DFT results

formula  space group  system  functional  remark  calculated direct gap Eg,dir [eV]  lab value
wurtzite magnesium telluride  P63mc  -  HSE06@PBE  -  3.135  band gap 3.49 eV (β, wurtzite, direct)
CdZn3SSe3  R3m  -  PBEsol  -  1.034  -
LuCu2InO4  P-3m1  -  HSE06  -  2.690  -
lithium oxide  Pn-3m  -  GW (G0W0 from LDA)  -  5.282  -
SrSnHfTiO6  F-43m  -  HSE06  -  4.110  -
Mg5ZnO6  Cmmm  -  HSE06@PBE  -  5.307  -
Gd2S3-type Sc2O3  Pnma  -  PBE  -  1.981  Sc2O3 (Ia-3): band gap 6.0 eV (approximate)
zinc blende indium phosphide  -  -  HSE06@PBE  -  1.332  band gap 1.35 eV (sphalerite, at Γ)
wurtzite aluminum antimonide  -  -  PBEsol  -  0.985  AlSb (zincblende, F-43m): smallest direct gap 2.4 eV
Mo2SSe3  P-3m1  -  HSE06@PBE  -  1.910  -
InAlPAs  P3m1  (0001)-plane biaxial strain: -2.4%  HSE06@PBE  -  1.234  -
Sr2ZrTiO6  P4/mmm  at 15 GPa  PBE0  -  4.879  -
rock salt tin telluride  -  -  r2SCAN  doubtful: the gap is so narrow that the bands may be crossed or inverted  0.134  band gap 0.18 eV (rock salt)
ordered AlSe0.5S0.5  P-3m1  -  LDA  -  2.253  -
HgZnS2  Cm  +1.5% uniaxial strain along [010]  HSE06@PBE  -  1.492  -
ordered W0.5Mo0.5O3  Pmm2  -  r2SCAN  -  0.925  -